Q: What does hybrid DFT (HSE06) give for GdBiFe2O6 (Pm)?
A: The calculated minimum direct energy gap is 3.32 eV and the calculated E_gap with SO coupling is 3.18 eV.
As measured, GdBiFe2O6 (alloy, Pnma) has a band gap of 1.8 eV (UV-vis absorption).

Q: What does hybrid DFT (HSE06) give for ScHO (F-43m, #216)?
A: The calculated minimum direct energy gap is 5.01 eV, the density is 3.53 g cm⁻³ and the energy relative to competing phases is 31 meV/atom.

Task: estimate the r2SCAN+rVV10 result for NF3 (P-3).
Answer: calculated minimum direct energy gap 7.33 eV

Task: estimate the r2SCAN+U result for PdZnCu2O4 (Cmmm, #65).
Answer: calculated minimum direct energy gap 1.38 eV

Task: estimate the hybrid DFT (HSE06) result for BeSiO3 (Ibam, #72).
Answer: calculated minimum direct energy gap 7.73 eV

Task: estimate the hybrid DFT (HSE06) result for Si13As9 (C2/m, #12).
Answer: calculated minimum direct energy gap 1.63 eV

Task: estimate the hybrid DFT (HSE06) result for SrB2O4 (Pbca).
Answer: calculated minimum direct energy gap 6.86 eV

Task: estimate the HSE06+D3 result for WTe2 (P63/mmc, #194).
Answer: calculated minimum direct energy gap 1.36 eV, density 10.56 g cm⁻³ and energy relative to competing phases -121 meV/atom
In the lab, WTe2 (orthorhombic, Pmn21) shows a density of 9.44 g/cm³.

Task: estimate the HSEsol result for BeTe (F-43m, #216).
Answer: calculated minimum direct energy gap 4.45 eV, density 5.17 g cm⁻³ and energy relative to competing phases -501 meV/atom
As measured, it has a smallest direct gap of 4.1 eV (zinc blende, 300 K, optical reflection) and a density of 5.09 g/cm³ (zincblende, calculated density).

Q: What does r2SCAN+U give for Ti2MnO5 (Cc, #9)?
A: The calculated minimum direct energy gap is 2.15 eV.

Task: estimate the hybrid DFT (HSE06) result for Ta2Au3Cu3Se8 (C222, #21).
Answer: calculated minimum direct energy gap 2.06 eV, density 7.07 g cm⁻³ and energy relative to competing phases -1 meV/atom

Q: What does hybrid DFT (HSE06) give for CrMoSe2S2 (Pmc21)?
A: The calculated minimum direct energy gap is 1.06 eV.